1. WTe2, isolated sheet, uniaxial ε = +1.5% along the shortest lattice translation: PET-OMAD-S (machine-learned potential) energy difference ΔE with respect to the unstrained lattice 2.221 meV/atom, σ2D (uniaxial, tensile positive) 1.302 N/m
2. norsethite MgBaC2O6 (R-3m, #166), input symmetry: R32, No. 155: LDA volume per atom 11.5 Å3/atom; vs observed: volume = 12.21 Å³/atom (diffraction)
3. L12 Pd3Au (Pm-3m), +2% biaxial strain in the (110) plane, other dimensions held: PBE (remark: without LO-TO splitting) highest phonon wavenumber at q = 0 (without LO–TO splitting) 174 cm-1
4. LaGe (Cmcm): PBEsol ΔEf -0.50 eV/atom
5. TiZrSb2Br2, isolated sheet: revPBE (remark: doubtful) density of electronic states g(E) within roughly 0.2 eV on either side of the Fermi level 0.666 states/eV per atom
6. ZrCdY2O6 (P21/c, #14), -3% [100] uniaxial strain: PBE calculated smallest valence-to-conduction band gap at the same k-point 2.178 eV
7. ordered Ta0.25Nb0.75Co2 (R3m, #160): LDA density of electronic states g(E) within roughly 0.4 eV on either side of the Fermi level 1.489 states/eV per atom
8. MoWSe2Te2, isolated sheet: r2SCAN (remark: doubtful) electron work function 4.42 eV
9. GeBiSbS4 (I-4m2), on the lattice of GeBiSbSe4: PBEsol mean nearest-neighbour distance 2.786 Å, mean first-shell distance at the S site 2.834 Å
10. ordered Ta0.5Nb0.5W (P2/m, #10), (001)-plane biaxial strain: +2%: LAK density of electronic states g(E) within roughly 0.2 eV on either side of the Fermi level 0.709 states/eV per atom
11. HfSiCSn (Pmm2, #25), fixed GeSiCSn cell: PBE mean nearest-neighbour distance 2.128 Å, mean bond length between the Hf site and its 2 nearest neighbours 2.580 Å
12. CuPtAsS2 (Cmc21, #36), +1.2% [010] uniaxial strain: PBEsol (remark: doubtful) density of electronic states g(E) within roughly 0.2 eV on either side of the Fermi level 0.100 states/eV per atom